WC predicts that In5AuSb6 (C222, No. 21) has an electronic density of states near the Fermi level (within about 0.4 eV) of 0.389 states/eV per atom. BEEF-vdW gives Hf3Co2Ni2Si5 (Pmm2, No. 25) an electronic density of states near the Fermi level (within about 0.4 eV) of 0.573 states/eV per atom. DFT-PBEsol gives Sc3CoRh2Pt6 (C2/m, No. 12) an electronic density of states near the Fermi level (within about 0.4 eV) of 0.859 states/eV per atom, a spin polarization ratio near the Fermi energy of -18.09 % and a maximum spin magnetic moment on a single atom of 1.480 μB. DFT-HSE06 gives Zr10MnW (P-1, No. 2) an electronic density of states near the Fermi level (within about 0.4 eV) of 0.933 states/eV per atom. r2SCAN+rVV10 gives TaS3 (tantalum trisulphide) (P21/m, No. 11) (remark: doubtful) an electronic density of states near the Fermi level (within about 0.4 eV) of 0.225 states/eV per atom. HSE12s gives LaCu3O4 (Pm-3n, No. 223) an electronic density of states near the Fermi level (within about 0.4 eV) of 0.326 states/eV per atom. DFT (LDA) gives ScCo2Sn (Fm-3m, No. 225) an electronic density of states near the Fermi level (within about 0.4 eV) of 0.616 states/eV per atom, a spin polarization ratio near the Fermi energy of 17.97 %, a maximum spin magnetic moment on a single atom of 0.572 μB, a magnetocrystalline anisotropy per atom (positive favours an easy axis over an easy plane) of 0.000 meV per atom, a uniaxial magnetocrystalline anisotropy constant K_u (positive for easy axis) of 0.000 MJ/m³ and a μ_orb of the most magnetic element of 0.025 μB. Experimentally, it has an ordered moment of 0.55 μB (for Co, magnetization at 5 K). DFT-PBEsol gives Cu2ZnGeTe4 (Aem2) an electronic density of states near the Fermi level (within about 0.4 eV) of 0.169 states/eV per atom and a total energy with respect to the I-42m-ordered phase of 1.851 meV per atom. DFT-HSE06 gives Ni8AuInSn2 (P3m1, No. 156) an electronic density of states near the Fermi level (within about 0.4 eV) of 0.435 states/eV per atom. DFT-r2SCAN predicts that Tl-2212 (Ba2CaCu2Tl2O8) (at 4 GPa) has an electronic density of states near the Fermi level (within about 0.4 eV) of 0.142 states/eV per atom. DFT-PBEsol gives Ag2MnGaSe4 (Aem2, No. 39) an electronic density of states near the Fermi level (within about 0.4 eV) of 0.355 states/eV per atom, a spin polarization ratio near the Fermi energy of 61.82 %, a maximum spin magnetic moment on a single atom of 3.896 μB and a total energy with respect to the I-4-ordered phase of 17.64 meV per atom. BEEF-vdW predicts that CoPd2 (Immm, No. 71) (collinear uudd ordering) has an electronic density of states near the Fermi level (within about 0.4 eV) of 1.323 states/eV per atom and a maximum spin magnetic moment on a single atom of 2.066 μB.